r2SCAN meta-GGA gives the V$_{Zn}^{×}$ defect in Zn$_{3}$AuBa$_{2}$ (Cm) a ΔM$_{tot}$ per vacancy of 0.00 Bohr magnetons. r2SCAN meta-GGA predicts that a (011) slab of ZnLa$_{3}$Si$_{3}$ (Cmcm) has a work function Φ of 2.59 eV. r²SCAN+rVV10 gives TlHg$_{2}$Sr$_{3}$ (Cmmm) an elongation of the equilibrium crystal shape of 1.01, an ECS flatness of 1.019, a surface area fraction of the dominant form on the equilibrium crystal shape of 24 %, a Wulff-shape surface energy Σγ_hkl A$_{hkl}$/ΣA_hkl of 0.72 J/m^2, a formation energy of a 5 nm nanoparticle of -0.397 eV/atom and a Wadell sphericity of the Wulff polyhedron of 0.95. r2SCAN meta-GGA predicts that a (103) slab of Al$_{4}$Ru (P-42$_{1}$c) has a surface energy σ of 1.48 J/m^2. r2SCAN meta-GGA predicts that Ni$_{2}$Mg$_{3}$La$_{3}$ (C2/m) has a magnetization M of 0.00 μB/atom. r2SCAN meta-GGA predicts that a (114) slab of Al$_{8}$Cu$_{4}$Ag$_{3}$RbTe$_{16}$ (I-4) has a surface energy σ of 0.25 J/m^2. rev-vdW-DF2 gives Zn$_{2}$CaAs$_{2}$ (P-3m1) a magnetization M of 0.00 μB/atom. a hybrid's calculation of manganese's light (HSE06 ΔSCF on r²SCAN+U's structure, scaled to measurement) gives clinoenstatite (magnesium metasilicate) a photon energy of Mn(II) emission of 1.823 eV. r²SCANh gives Ga$_{8}$Zn$_{12}$Cd$_{3}$Ag$_{8}$SrS$_{32}$ (P1) a volume of 21.5 Å3/atom. r2SCAN meta-GGA gives palmierite-type Nb$_{2}$Ba$_{3}$O$_{8}$ a volume of 17.4 Å3/atom. In experiments on it, the volume is 17.29 Å³/atom (diffraction). r2SCAN meta-GGA gives In$_{3}$Rh$_{2}$ (P-3m1) a density of 9.54 g/cm^3, a ΔE vs. competing phases of 19 meV per atom, an atomization energy per atom of 4.08 eV/atom and a total density of states (TDOS) at E$_{F}$ of 0.64 per eV per atom. r2SCAN meta-GGA predicts that TiGe (Pnma) (non-spin-polarized) has a volume of 15.9 Å3/atom. r²SCAN+rVV10 predicts that a (114) slab of Pb$_{2}$GaSb (I-42d) has a surface energy σ of 0.55 J/m^2. r2SCAN meta-GGA predicts that Ca2TiRuO6 (P21/c) has a largest atomic magnetic moment of 1.13 Bohr magnetons, a saturation magnetization of 0.21 T, a modulus of the electron spin polarization P(E$_{F}$) of 100 % and a min(E$_{non}$-FM) − E$_{FM}$ of 19 meV per magnetic atom. r2SCAN meta-GGA predicts that Zn$_{23}$Gd$_{6}$ (Fm-3m) has a magnetization M of 0.00 μB/atom. r2SCAN meta-GGA predicts that a (101) slab of BeHg$_{7}$Tl$_{24}$Br$_{40}$ (I-4m2) has a surface energy σ of 0.12 J/m^2.